vacancy-ordered double perovskite Cs2ZrI6 | DFT-r2SCAN | Hill shear modulus: 5.57 GPa | modulus of elasticity (Hill average): 14.11 GPa | elastic stiffness c11: 15.13 GPa | elastic stiffness c12: 7.61 GPa | elastic stiffness c44: 7.25 GPa
O4 Si1 Ti1 (space group F-43m) | DFT-PBE | Hill shear modulus: 25.17 GPa | modulus of elasticity (Hill average): 70.15 GPa | elastic stiffness c11: 131.9 GPa | elastic stiffness c12: 98.72 GPa | elastic stiffness c44: 33.32 GPa
Cd1 Hg4 S5 (space group R3m) | Stillinger-Weber (force field) | Hill shear modulus: 27.19 GPa | modulus of elasticity (Hill average): 71.84 GPa | elastic stiffness c11: 106.5 GPa | elastic stiffness c12: 48.56 GPa | elastic stiffness c13: 45.51 GPa | elastic stiffness c33: 110.7 GPa
Co3 Ta1 (space group Pm-3m), on the lattice of FeCo3 | PET-OMat-S (machine-learned potential) | Hill shear modulus: 164.2 GPa | modulus of elasticity (Hill average): 426.1 GPa | elastic stiffness c11: 489.9 GPa | elastic stiffness c12: 280.9 GPa | elastic stiffness c44: 222.3 GPa | Poisson's ratio from the Hill-averaged bulk and shear moduli: 0.297
Al1 Cu1 Ru1 (space group F-43m) | DFT-r2SCAN (remark: doubtful) | Hill shear modulus: 16.38 GPa | modulus of elasticity (Hill average): 47.49 GPa | elastic stiffness c11: 174.7 GPa | elastic stiffness c12: 148.2 GPa | elastic stiffness c44: 18.91 GPa | Poisson's ratio from the Hill-averaged bulk and shear moduli: 0.450
face-centered cubic Zr | SevenNet-0 (machine-learned potential) | Hill shear modulus: 1.76 GPa | modulus of elasticity (Hill average): 5.25 GPa | elastic stiffness c11: 99.40 GPa | elastic stiffness c12: 85.68 GPa | elastic stiffness c44: 0.35 GPa | Poisson's ratio from the Hill-averaged bulk and shear moduli: 0.490 [measured: Zr (P63/mmc): Poisson's ratio = 0.34 (polycrystal, 295 K); Zr (hcp, P63/mmc): shear modulus = 35 GPa, Young's modulus = 98 GPa]
Cd1 Mg1 O5 Zn3 (space group R3m) | MACE-MPA-0+D3(BJ) (machine-learned potential) | Hill shear modulus: 34.62 GPa | modulus of elasticity (Hill average): 94.69 GPa | elastic stiffness c11: 176.9 GPa | elastic stiffness c12: 89.69 GPa | elastic stiffness c13: 82.30 GPa | elastic stiffness c33: 213.7 GPa
Hf1 S1 Se1 (space group P3m1) | rev-vdW-DF2 | Hill shear modulus: 25.40 GPa | modulus of elasticity (Hill average): 61.77 GPa | elastic stiffness c11: 130.3 GPa | elastic stiffness c12: 25.62 GPa | elastic stiffness c13: 8.67 GPa
Al2 Rh1 Ru1 (space group Fm-3m), on the lattice of RuCoAl2 | PET-MAD-S 1.6 (machine-learned potential) | Hill shear modulus: 140.4 GPa | modulus of elasticity (Hill average): 359.1 GPa | elastic stiffness c11: 432.4 GPa | elastic stiffness c12: 189.2 GPa | elastic stiffness c44: 154.6 GPa | Poisson's ratio from the Hill-averaged bulk and shear moduli: 0.279
Ba1 S2 Sn1 (space group R-3m) | PET-OMat-S (machine-learned potential) | Hill shear modulus: 23.91 GPa | modulus of elasticity (Hill average): 60.99 GPa | elastic stiffness c11: 73.18 GPa | elastic stiffness c12: 26.74 GPa | elastic stiffness c13: 35.12 GPa | elastic stiffness c33: 66.77 GPa
L1₂-ordered Pt3Ag | PET-OMAD-S (machine-learned potential) | Hill shear modulus: 64.84 GPa | modulus of elasticity (Hill average): 177.1 GPa | elastic stiffness c11: 273.2 GPa | elastic stiffness c12: 192.2 GPa | elastic stiffness c44: 88.88 GPa | Poisson's ratio from the Hill-averaged bulk and shear moduli: 0.365
Ni3 S1 Se2 (space group P3m1) | SevenNet-l3i5 (machine-learned potential) | Hill shear modulus: 10.27 GPa | modulus of elasticity (Hill average): 29.38 GPa | elastic stiffness c11: 99.09 GPa | elastic stiffness c12: 85.89 GPa | elastic stiffness c13: 50.27 GPa | elastic stiffness c33: 80.14 GPa
Eu3 O2 S1 (space group P-3m1) | MACE-MPA-0 (machine-learned potential) | Hill shear modulus: 48.69 GPa | modulus of elasticity (Hill average): 120.3 GPa | elastic stiffness c11: 136.9 GPa | elastic stiffness c12: 49.50 GPa | elastic stiffness c13: 42.69 GPa | elastic stiffness c33: 138.9 GPa
Hf1 Se10 Zr4 (space group R-3m) | MACE-MPA-0 (machine-learned potential) | Hill shear modulus: 41.58 GPa | modulus of elasticity (Hill average): 106.6 GPa | elastic stiffness c11: 233.3 GPa | elastic stiffness c12: 51.05 GPa | elastic stiffness c13: 28.32 GPa | elastic stiffness c33: 107.7 GPa
Ge3 S1 Se2 (space group Immm) | DFT-PBEsol | Hill shear modulus: 50.51 GPa | modulus of elasticity (Hill average): 122.2 GPa | Poisson's ratio from the Hill-averaged bulk and shear moduli: 0.210 | polycrystalline longitudinal sound velocity: 5.091 km/s | polycrystalline transverse sound velocity: 3.086 km/s | Debye temperature (elastic): 366.4 K
VNbC2 (space group Imma) | PET-OMat-S (machine-learned potential) | Hill shear modulus: 174.9 GPa | modulus of elasticity (Hill average): 435.2 GPa | Γ-point frequency of the computational cell's topmost phonon branch: 786.3 1/cm | energy relative to the ordered R-3m structure: 15.55 meV/atom | Poisson's ratio from the Hill-averaged bulk and shear moduli: 0.244 | polycrystalline longitudinal sound velocity: 8.746 km/s